r²SCAN predicts that Sc3Al2AgSe8 (R3m) (remark: without LO-TO splitting) has an ω_max(Γ) of 336 cm-1.
HSE06 gives Ba4LiZn (P4/mmm) (remark: without LO-TO splitting) an ω_max(Γ) of 218 cm-1.
PBEsol gives BaAl2Se2Te2 (Cccm) (remark: without LO-TO splitting) an ω_max(Γ) of 393 cm-1.
PBEsol gives Sr2CaNi3Si6 (C2/m) (remark: without LO-TO splitting) an ω_max(Γ) of 364 cm-1.
As measured, unstrained InSb (zinc blende, F-43m) has a highest zone-centre phonon of 180 cm⁻¹ (Raman spectroscopy). PBEsol gives wurtzite InSb (-3% (0001) biaxial strain) (remark: without LO-TO splitting) an ω_max(Γ) of 186 cm-1.
PBEsol gives TaNbCu3Ag3 (P4mm) (remark: without LO-TO splitting) an ω_max(Γ) of 237 cm-1.
PBEsol gives hcp Ag (P6_3/mmc) (sheared by +0.75% between the [11-20] and [0001] axes) (remark: without LO-TO splitting) an ω_max(Γ) of 173 cm-1.
BEEF-vdW predicts that Co3CdN (Pm-3m) (remark: without LO-TO splitting) has an ω_max(Γ) of 498 cm-1.
HSE06 gives Cu4P (I4/m) (using the Cu4As cell parameters) (remark: without LO-TO splitting) an ω_max(Γ) of 183 cm-1.
r2SCAN+D3(BJ) predicts that WSTe (P-6m2) (remark: without LO-TO splitting) has an ω_max(Γ) of 410 cm-1.
r2SCAN+D3(BJ) predicts that Hf2ZrSe2Te4 (P3m1) (uniaxial strain ε = -1.6% along [11-20]) (remark: without LO-TO splitting) has an ω_max(Γ) of 241 cm-1.
PBEsol gives MgCdZnO3 (P3m1) (P = 10 GPa) (remark: without LO-TO splitting) an ω_max(Γ) of 662 cm-1.
PET-OMAD-S (machine-learned potential) predicts that Al6N4PAs (P3m1) (remark: without LO-TO splitting) has an ω_max(Γ) of 763 cm-1.
HSE06 predicts that Sc6SiGeC2 (Fm-3m) (+1.6% biaxial strain in the (001) plane) (remark: without LO-TO splitting) has an ω_max(Γ) of 613 cm-1.
PET-OMat-S (machine-learned potential) gives PdTe2 (Pnnm) (remark: without LO-TO splitting) an ω_max(Γ) of 156 cm-1.
HSE06 gives Ni3Sn (I4/mmm) (-3% (110) biaxial strain) (remark: without LO-TO splitting) an ω_max(Γ) of 269 cm-1.
PET-OMAD-S (machine-learned potential) predicts that Ga3B2P3Sb2 (R3m) (biaxially strained by +1% in the (0001) plane, cell otherwise fixed) (remark: without LO-TO splitting) has an ω_max(Γ) of 679 cm-1.
HISS predicts that BaMgAu (P4/nmm) (remark: doubtful: it relaxed to a cell whose proportions differ from the given one's by over 8%; without LO-TO splitting) has an ω_max(Γ) of 220 cm-1.
HSEsol predicts that B33 NiTi (-1% (001) biaxial strain) (remark: without LO-TO splitting) has an ω_max(Γ) of 275 cm-1.
SevenNet-0 (machine-learned potential) predicts that ZrZnPb2 (P4/mmm) (at 1.5 GPa) (remark: without LO-TO splitting) has an ω_max(Γ) of 107 cm-1.
Stillinger-Weber (force field) predicts that Hg3ZnSe4 (R3m) (remark: without LO-TO splitting) has an ω_max(Γ) of 311 cm-1.
PBEsol predicts that Cs2PdTe2 (Immm) (remark: without LO-TO splitting) has an ω_max(Γ) of 204 cm-1.
HSE06 gives PdIn2 (Fm-3m) (remark: without LO-TO splitting) an ω_max(Γ) of 149 cm-1.
GFN1-xTB (tight binding) predicts that omega-Ti (uniaxial strain ε = +1.2% along [1-100]) (remark: without LO-TO splitting) has an ω_max(Γ) of 280 cm-1.